With PBEsol, we obtain for tetragonal Ga2NP (P-4m2, No. 115) a bulk modulus B of 118 GPa.

Calculations on MgSnAl4O8 (F-43m) with SevenNet-l3i5 (machine-learned potential) yield a bulk modulus B of 166 GPa.

With PET-OMat-S (machine-learned potential), we obtain for BaSrBiCl (P4/mmm) a bulk modulus B of 25 GPa.

With SevenNet-l3i5 (machine-learned potential), we obtain for trigonal Hf2VC3 (P-3m1, No. 164) a bulk modulus B of 254 GPa.

Calculations on InBSb2 (P3m1) with PET-OMat-S (machine-learned potential) yield a bulk modulus B of 46 GPa.

With GFN1-xTB (tight binding), we obtain for monoclinic RuNi3Si4 (Pm, No. 6) a bulk modulus B of 106 GPa.

Calculations on ScNbPt2 (Amm2) with MACE-MPA-0 (machine-learned potential) yield a bulk modulus B of 154 GPa.

With MACE-MPA-0 (machine-learned potential), we obtain for rhombohedral InGa2AlSb4 (R3m, No. 160) a bulk modulus B of 47 GPa.

In experiments on PbHfO3 (orthorhombic perovskite, Pbam), the bulk modulus is 142 GPa. With LAK, we obtain for cubic PbHfO3 (Pm-3m, No. 221) a bulk modulus B of 177 GPa.

With MACE-MPA-0 (machine-learned potential), we obtain for trigonal InB5N6 (P3m1, No. 156) a bulk modulus B of 243 GPa.

Calculations on MgZnAl4O8 (F-43m) with rigid-ion Morse (force field) yield a bulk modulus B of 219 GPa.

Measurements on Si (Fd-3m) find a bulk modulus of 98 GPa (isothermal). Calculations on hexagonal diamond Si (P63/mmc) with Stillinger-Weber (force field) yield a bulk modulus B of 101 GPa.

With PBEsol, we obtain for Cd3SSeTe (P3m1) a bulk modulus B of 49 GPa.

With PBEsol, we obtain for cubic ordered GaSb0.25As0.75 (P-43m, No. 215) a bulk modulus B of 64 GPa.

Calculations on orthorhombic Ti3WSi4 (Pmmm, No. 47) with MACE-MPA-0 (machine-learned potential) yield a bulk modulus B of 172 GPa.

With MACE-MPA-0 (machine-learned potential), we obtain for cubic BaCaSn2O6 (Fm-3m, No. 225) a bulk modulus B of 143 GPa.

With PET-OMat-S (machine-learned potential), we obtain for LaZn2AlAs (P4/nmm) a bulk modulus B of 67 GPa.

In experiments on ZnO (Fm-3m), the bulk modulus is 202.5 GPa (powder, 300 K, high-pressure X-ray diffraction). With AM05, we obtain for rocksalt ZnO (remark: doubtful: the result may have an error that comes from the set-up or the analysis) a bulk modulus B of 164 GPa.

Calculations on orthorhombic ZrSiGe2 (Amm2, No. 38) with PBE yield a bulk modulus B of 82 GPa.

With GFN1-xTB (tight binding), we obtain for trigonal W2Nb2Se7Te (P3m1, No. 156) a bulk modulus B of 58 GPa.

With r2SCAN, we obtain for cubic ThFe2 (Fd-3m, No. 227) (remark: doubtful) a bulk modulus B of 87 GPa.

With SevenNet-l3i5 (machine-learned potential), we obtain for orthorhombic CaSrHf2O6 (Amm2, No. 38) a bulk modulus B of 146 GPa.

With SevenNet-l3i5 (machine-learned potential), we obtain for orthorhombic TiIrCoNi (Pmmm, No. 47) a bulk modulus B of 193 GPa.

With rigid-ion Morse (force field), we obtain for tetragonal LiScO2 (P4_12_12, No. 92) a bulk modulus B of 79 GPa.

Calculations on GaAlP2 (P3m1) (on the lattice of GaAlAs2) with MACE-MPA-0+D3(BJ) (machine-learned potential) yield a bulk modulus B of 57 GPa.

Calculations on tetragonal TaMoCo6 (P4/mmm, No. 123) with MACE-MPA-0 (machine-learned potential) yield a bulk modulus B of 228 GPa.

With SevenNet-0 (machine-learned potential), we obtain for monoclinic Pb6OSe5 (C2/m, No. 12) a bulk modulus B of 26 GPa.

With GFN1-xTB (tight binding), we obtain for trigonal ordered Ge0.125Si0.875C (P3m1, No. 156) a bulk modulus B of 199 GPa.

With PET-OMat-S (machine-learned potential), we obtain for In6GaPAs6 (R3m) a bulk modulus B of 50 GPa.

Calculations on cubic ordered Li0.75Na0.25 (Fm-3m, No. 225) with PBEsol yield a bulk modulus B of 12 GPa.

With r2SCAN+rVV10, we obtain for Pb3SnO (Pm-3m) a bulk modulus B of 62 GPa.

Calculations on Al4Se3S (P3m1) with r2SCAN+rVV10 yield a bulk modulus B of 32 GPa.